DFT results

- Y4PdCu2Zn (R-3m): SOGGA (remark: doubtful: it includes the strain energy of another functional's geometry) formation energy from the elements -0.38 eV per atom
- LuVO4 (lutetium orthovanadate) (P2/c, monoclinic): r2SCAN-L calculated energy gap 1.87 eV [expt.: LuVO4 (I41/amd): optical gap = 3.76 eV (at an unstated temperature, by optical absorption, on a single crystal)]